Calculated properties

At the HSE06+D3(BJ) level, a sheet of WSSe in Pmma (4 layers) shows a calculated E_gap of 1.57 eV. In experiments on WSSe (P3m1), the optical gap is 1.9 eV (film, 1 layer, 0 K, photoluminescence).
According to r2SCAN+SOC, ScRu2Ga2 in P4/mbm has a N(E) within ~0.2 eV of EF of 0.348 states/eV per atom.